Within r²SCAN+SOC, Y$_{3}$AgAl$_{3}$Ge$_{2}$ (space group P$\bar{6}$2m) is found to have a mean atomic volume of 20.4 Å3/atom. Within LDA, SrNiAuZn (space group R3m) is found to have a mean atomic volume of 20.2 Å3/atom. Within PET-OMAD-S (machine-learned potential), SrCaAgSb (space group F$\bar{4}$3m) is found to have a mean atomic volume of 27.7 Å3/atom. Within PET-MAD-S 1.6 (machine-learned potential), Ta$_{7}$Pt (space group I4/mmm) (under uniaxial strain of -1% in the [100] direction) is found to have a mean atomic volume of 17.5 Å3/atom. Within GFN1-xTB (tight binding), InGaAl2P4 (space group P-42m, #111) is found to have a mean atomic volume of 22.7 Å3/atom. Within TM, MgCd$_{4}$S$_{2}$Se$_{3}$ (space group R3m) is found to have a mean atomic volume of 26.5 Å3/atom. Within HSE03, Al6IrNiRh4 (space group I4/mmm, #139) is found to have a mean atomic volume of 13.0 Å3/atom. Within HSE06, indium arsenate (InAsO$_{4}$) (space group I4$_{1}$/a) is found to have a mean atomic volume of 10.9 Å3/atom. Within BEEF-vdW, YCuSnSe3 (space group Ama2) is found to have a mean atomic volume of 25.4 Å3/atom. In the lab, Ru (P63/mmc) shows a volume of 13.57 Å³/atom (diffraction). Within vdW-DF3-opt2, hcp ruthenium is found to have a mean atomic volume of 13.5 Å3/atom. Within PBEsol, AlGa$_{2}$PAs$_{2}$ (space group I$\bar{4}$m2) (under uniaxial strain of +3% in the [100] direction) is found to have a mean atomic volume of 22.2 Å3/atom. In the lab, Cu2ZnSnSe4 (I-42m) shows a volume of 22.93 Å³/atom (diffraction). Within HISS, stannite CZTSe is found to have a mean atomic volume of 23.1 Å3/atom. Within r²SCAN, Ta$_{6}$CN$_{5}$ (space group R32) is found to have a mean atomic volume of 10.9 Å3/atom. When HgTe (F-43m) is measured, the volume is 34.01 Å³/atom (diffraction). HgTe (space group P3221) was studied in PBEsol, where its mean atomic volume equals 29.8 Å3/atom. ZrW2S5Se (space group Cm) (+2.25% biaxial strain in the (001) plane) was studied in rev-vdW-DF2, where its mean atomic volume equals 20.8 Å3/atom. Within r²SCAN, Pb$_{5}$S$_{3}$Se$_{2}$ (space group R$\bar{3}$m) (under uniaxial strain of -3% in the [0001] direction) is found to have a mean atomic volume of 27.5 Å3/atom.